Computed values

* Be1 Li1 P1 in P63mc, no. 186: QSGW with the vertex Eg (QSGW with vertex corrections) 2.43 eV, Eg^dir (QSGW + vertex) 2.78 eV
* GeSi2As3 in Cm: QSGW with the vertex Eg (QSGW with vertex corrections) 0.94 eV, Eg^dir (QSGW + vertex) 1.36 eV
* GaSiSe in R-3m: QSGW with the vertex Eg (QSGW with vertex corrections) 2.06 eV, Eg^dir (QSGW + vertex) 2.06 eV
* cubic perovskite BaSnO3: QSGW with the vertex Eg (QSGW with vertex corrections) 3.82 eV, Eg^dir (QSGW + vertex) 4.22 eV [measured: band gap = 3.1 eV (perovskite), smallest direct gap = 3.5 eV (single crystal, onset of direct absorption, approximate, ellipsometry)]
* Be1 Ga1 Hf1 N3 in Cc, no. 9: QSGW with the vertex Eg (QSGW with vertex corrections) 4.60 eV, Eg^dir (QSGW + vertex) 4.93 eV
* wurtzite BeTe in P63mc: QSGW with the vertex Eg (QSGW with vertex corrections) 3.42 eV, Eg^dir (QSGW + vertex) 4.04 eV [measured: BeTe (F-43m): band gap = 2.8 eV (indirect), smallest direct gap = 4.1 eV (298 K)]
* Ge1 S1 Se1 in Pmm2, no. 25: QSGW with the vertex Eg (QSGW with vertex corrections) 1.53 eV, Eg^dir (QSGW + vertex) 1.53 eV
* hexagonal Y2O2S in P-3m1, no. 164: QSGW with the vertex Eg (QSGW with vertex corrections) 4.93 eV, Eg^dir (QSGW + vertex) 5.11 eV [measured: band gap = 4.6 eV]
* Bi1 O2 Rb1 in C2/c, no. 15: QSGW with the vertex Eg (QSGW with vertex corrections) 4.30 eV, Eg^dir (QSGW + vertex) 4.30 eV
* Cd3Te2S in P31m: QSGW with the vertex Eg (QSGW with vertex corrections) 1.60 eV, Eg^dir (QSGW + vertex) 1.60 eV
* β-SrBr2 in Fm-3m, no. 225: QSGW with the vertex Eg (QSGW with vertex corrections) 6.99 eV, Eg^dir (QSGW + vertex) 7.48 eV
* Be1 Se4 Zn3 in I-42m, no. 121: QSGW with the vertex Eg (QSGW with vertex corrections) 3.63 eV, Eg^dir (QSGW + vertex) 3.63 eV
* Mo1 S2 Se2 W1 in P-6m2, no. 187: QSGW with the vertex Eg (QSGW with vertex corrections) 0.91 eV, Eg^dir (QSGW + vertex) 1.07 eV [measured: Mo1 S2 Se2 W1 (alloy, P63/mmc): optical gap = 1.74 eV (nanostructure, UV-Vis absorbance)]
* cubic perovskite SrHfO3: QSGW with the vertex Eg (QSGW with vertex corrections) 6.94 eV, Eg^dir (QSGW + vertex) 7.26 eV [measured: band gap = 6.1 eV (cubic perovskite); SrHfO3 (Pnma): band gap = 6.1 eV (film, spectroscopic ellipsometry)]
* chalcopyrite ZnSnN2: QSGW with the vertex Eg (QSGW with vertex corrections) 1.64 eV, Eg^dir (QSGW + vertex) 1.64 eV